Simulation summary

rhombohedral AlNiF$_6$ in No. 148 / r2SCAN+U / crystallographic density D$_x$: 3.80 g/cm^3
CdGa2Te2Se2 in C2 / DFT (r2SCAN) / calculated E$_{gap}$: 1.51 eV
tetragonal Ti$_2$SrSb$_2$O in No. 123 / DFT (r2SCAN) / average volume per atom: 22.2 Å³ per atom
SrPt2In3 in P6/mmm / DFT (r2SCAN) / calculated E$_{gap}$: 0.00 eV
triclinic MoOsLiO$_6$ in No. 1 / DFT (r2SCAN) / enthalpy of formation: -1.61 eV atom⁻¹
monoclinic MoNa$_4$O$_4$ in No. 12 / DFT (r2SCAN) / average volume per atom: 14.8 Å³ per atom
cubic NbMnF$_6$ in No. 225 / DFT-PBE / crystallographic density D$_x$: 3.13 g/cm^3 / energy relative to competing phases: 24 meV per atom / cohesion energy: 4.98 eV atom⁻¹
Rb3Mn4F12 in Im-3m / DFT (r2SCAN) / enthalpy of formation: -2.98 eV atom⁻¹
tetragonal ZnAgPd$_2$ in No. 123 / DFT (r2SCAN) / crystallographic density D$_x$: 10.69 g/cm^3 / cohesion energy: 3.52 eV atom⁻¹ / DOS at E$_F$: 0.23 per eV per atom
Tb2Ni2Al in Immm / DFT (r2SCAN) / shear modulus: 37 GPa / E-modulus: 99 GPa
rhombohedral AlScO$_3$ in No. 148 / DFT (r2SCAN) / average volume per atom: 10.0 Å³ per atom; vs expt.: AlScO3 (Pnma): volume = 9.30 Å³/atom (diffraction)
CrAlSi in P3212 / DFT (r2SCAN) / average volume per atom: 12.7 Å³ per atom